First-principles data

LiRuCl6 in R-3 by PBEsol (remark: not the ground state) => formation energy from the elements -0.8 eV atom⁻¹
lithium niobium fluoride LiNbF6 in Fm-3m, No. 225 by HSE06 => formation energy from the elements -3.3 eV atom⁻¹
zinc bismuth phosphide ZnBiP in I212121, No. 24 by HSE06 => formation energy from the elements 0.0 eV atom⁻¹
Y3HfO in Pm-3m by PBEsol => formation energy from the elements -1.1 eV atom⁻¹
lithium aluminum chloride LiAlCl4 in I-4, No. 82 by PBEsol => formation energy from the elements -1.7 eV atom⁻¹
Ba2ScLiO4 in P4/mmm by MACE-MPA-0 (machine-learned potential) => formation energy from the elements -2.8 eV atom⁻¹
Zr-Zn compound Zr3Zn in Pm-3m, No. 221 by PET-OMat-S (machine-learned potential) => formation energy from the elements -0.1 eV atom⁻¹
ZnIn3AsSe4 in P1, No. 1 by SCAN+rVV10 => formation energy from the elements -0.6 eV atom⁻¹
La2NSeF in C2/m, No. 12 by r2SCAN+SOC => formation energy from the elements -2.7 eV atom⁻¹
MgAl2GeN4 in I-42m by PBEsol => formation energy from the elements -1.1 eV atom⁻¹
Sr2MgSbAs in Cmc21, No. 36 by LDA (remark: doubtful: it includes the strain energy of another functional's geometry) => formation energy from the elements -1.0 eV atom⁻¹
Sr2GeSe4 in Ama2, No. 40 by r2SCAN+SOC (remark: doubtful: it includes the strain energy of another functional's geometry) => formation energy from the elements -1.5 eV atom⁻¹
TaWMoN3 in R3 by LAK => formation energy from the elements -0.6 eV atom⁻¹
osmium ruthenium selenide Os3RuSe8 in R-3, No. 148 by PET-OMAD-S (machine-learned potential) => formation energy from the elements -0.3 eV atom⁻¹
Mg-Ti-Ru-Ir compound MgTiRuIr in F-43m, No. 216 by LDA => formation energy from the elements -0.5 eV atom⁻¹
Mg-Hf-Ni compound MgHfNi4 in F-43m, No. 216 by r2SCAN => formation energy from the elements -0.4 eV atom⁻¹
TiAgAl in P63/mmc by r2SCAN => formation energy from the elements -0.2 eV atom⁻¹
In-Sn-Pb compound In4SnPb3 in C222, No. 21 by HSE06 => formation energy from the elements 0.0 eV atom⁻¹
barium iridium fluoride BaIrF6 in R-3m, No. 166 by AM05 => formation energy from the elements -2.4 eV atom⁻¹
Al3PAs2 in Imm2 by PBEsol+D3(BJ) => formation energy from the elements -0.4 eV atom⁻¹
Bi2Te3 in Pnma by vdW-DF2 => formation energy from the elements -0.2 eV atom⁻¹ [lab value: Bi2Te3 (R-3m): formation enthalpy -77.4 kJ/mol (298 K)]
La-Al-Sn compound LaAlSn2 in P-3m1, No. 164 by PBEsol => formation energy from the elements -0.4 eV atom⁻¹
scandium hafnium niobium oxide Sc2HfNbO in P4/mmm, No. 123 by PBEsol => formation energy from the elements -1.1 eV atom⁻¹
In4N2PAs in P3m1, No. 156 by MS1 => formation energy from the elements 0.1 eV atom⁻¹
Ti2NbIn in Fm-3m by HSE06 (remark: doubtful: it includes the strain energy of another functional's geometry) => formation energy from the elements -0.1 eV atom⁻¹
HgSiSe in Pmn21, No. 31 by LDA => formation energy from the elements 0.0 eV atom⁻¹
Au5SiP in P4/mmm, No. 123 by HSE06 (remark: doubtful: it includes the strain energy of another functional's geometry) => formation energy from the elements 0.2 eV atom⁻¹
HgSe in P42/mnm by MS0 => formation energy from the elements -0.2 eV atom⁻¹ [lab value: HgSe (F-43m): formation enthalpy -46 kJ/mol (298 K, thermochemical tables)]
cesium lithium cadmium oxide CsLiCdO2 in C2/m, No. 12 by HSE06 (remark: doubtful: it includes the strain energy of another functional's geometry) => formation energy from the elements -1.3 eV atom⁻¹
Nb2GaSb3 in P-4m2 by PET-OMAD-S (machine-learned potential) => formation energy from the elements -0.3 eV atom⁻¹
Pd2CuAl in Cmmm by HSE06 (remark: doubtful: it includes the strain energy of another functional's geometry) => formation energy from the elements -0.7 eV atom⁻¹
strontium lutetium oxide Sr3Lu4O9 in R3, No. 146 by MACE-MPA-0 (machine-learned potential) => formation energy from the elements -3.5 eV atom⁻¹